Formula  Symmetry  Case  Theory  Remark  net magnetic moment μ [Bohr magnetons per atom]  expt.
FePdPt2  P4/mmm  -0.75% uniaxial strain along [110]  r²SCAN  -  1.16  -
Ni$_{6}$AgSb  P-6m2  -  HSE  -  0.56  -
CoMg  Pm-3m  -  WC  -  0.33  -
Mn3Pt  P63/mmc  on the lattice of Mn3Pb  r²SCAN  -  3.26  -
Rb2MnPbS4  I-42m  -  r²SCAN  not the ground state  0.00  -
FeBe$_{3}$  P4/mmm  -  r²SCAN-L  not the ground state; doubtful: it relaxed to a cell whose proportions differ from the given one's by over 8%  0.00  -
ilmenite nickel titanium trioxide  -  -0.5% uniaxial strain along [0001]  PBEsol+U  not the ground state  0.40  unstrained NiTiO3 (R-3): saturation moment per atom 0.446 μB (in a saturating field, 1.5 K, pulsed-field magnetisation)
Mn$_{2}$CoGe  F-43m  -  DFT-LDA  doubtful  0.76  saturation moment per atom 0.7475 μB (polycrystal, 5 K, SQUID)
Fe$_{3}$PbGe$_{2}$  P-6m2  on the lattice of Fe3Sn2Pb  r²SCAN+rVV10  -  1.34  -
HoCo₃B₂  P6/mmm, No. 191  uniaxially strained by +3% along [112̄0]  HSE  -  0.85  unstrained HoCo3B2 (P6/mmm): saturation moment per atom 1.627 μB (magnetization at 4.2 K up to 7 T)
K$_{2}$VI$_{3}$F  Immm  -  AM05  -  0.43  -
ScRhNi2  P4/mmm  -  HSE  doubtful: it relaxed to a cell whose proportions differ from the given one's by over 8%  0.33  -
inverse Heusler Fe$_{2}$CoSi  -  +1.5% biaxial strain in the (001) plane, other dimensions held  SCAN+rVV10  -  1.26  unstrained Fe2CoSi (inverse Heusler Xa (Hg2CuTi type), F-43m): saturation moment per atom 1.248 μB
TiO$_{3}$  R-3m  -  r²SCAN+SOC  -  0.50  -
DyIrSi$_{3}$  I4mm  -  PBEsol+U  -  1.00  -
KLa2RuO6  C2/m  -  HSE  not the ground state  0.30  -
AgCuF6  P312  +3.6% shear strain between [11-20] and [1-100]  r²SCAN  -  0.00  -
Mn3Ir  Pm-3m  -  r²SCAN+SOC  doubtful: the cells may be in different spin or electronic states, so their differences needn't come from the stated change  0.98  -
CoNi$_{5}$  P4/mmm  +0.8% uniaxial strain along [110]  mBEEF  -  0.93  -
Ag$_{3}$PdNi  P2/m  at 4 GPa  HSE  -  0.20  -
MnIrCoGe  F-43m  at 12 GPa  GGA-PBEsol  -  1.25  -
VRuAu$_{2}$  P4/mmm  -  GGA-PBEsol  -  0.27  -
paramontroseite vanadium(IV) oxide  Pnma  -2% biaxial strain in the (001) plane  r²SCAN+SOC  -  0.33  -
RbFeF$_{6}$  R-3m  on the lattice of RbRuF6  r²SCAN  -  0.38  -
Ba2RuSnO6  P4/mmm  -  GGA-PBEsol  doubtful  0.03  -
corundum-type V2O3  R-3c  -3.6% biaxial strain in the (10-10) plane, other dimensions held  OFR2  -  0.54  -
Sc$_{2}$Co$_{2}$MnRuGe$_{4}$  C222  -  rMS-RPBEl  not the ground state  0.29  -
ZnRhF6  R-3  +2.4% biaxial strain in the (0001) plane  r²SCAN+rVV10  -  0.12  -
Ag$_{2}$CdVTe$_{4}$  I-42m  -1% uniaxial strain along [001]  GGA-PBEsol  -  0.12  -
MnFe$_{7}$N$_{2}$  I4/mmm  -  GGA-PBEsol  not the ground state  1.56  -
ZrCo2P2  I4/mmm  -  HSE  -  0.32  -
MnFe2Si  Fm-3m  +0.75% uniaxial strain along [001]  DFT-LDA  -  0.75  unstrained MnFe2Si (L2_1, Fm-3m): saturation moment per atom 0.6 μB (5 K, bulk, prepared at 900 C)